First-principles data

[HSEsol] Sr3Al2Si2 (No. 71), (010) face, d_slab = 7.1 Å: calculated energy gap = 0.00 eV
[DFT (r2SCAN)] Cu5Pd3Sn3 (Cm): calculated energy gap = 0.00 eV
[GW (G0W0@r²SCAN)] Sr2Ta2O7 (No. 12): calculated energy gap = 6.17 eV; vs observed: Sr2Ta2O7 (Cmcm): band gap = 4.6 eV
[DFT (r2SCAN)] Zr2TiRh3 (No. 71), (001) face, d_slab = 14.6 Å: calculated energy gap = 0.00 eV
[hybrid DFT (HSE06)] Pd5AgSn3 (P63/mcm): calculated energy gap = 0.00 eV
[OFR2] LiLaGe2 (No. 62): calculated energy gap = 0.00 eV
[HISS] CdHg3S2Te2 (No. 160), (11-20) face, d_slab = 8.7 Å: calculated energy gap = 1.89 eV
[hybrid DFT (HSE06)] Y4Ag3Zn (No. 123), (110) face, d_slab = 12.6 Å: calculated energy gap = 0.00 eV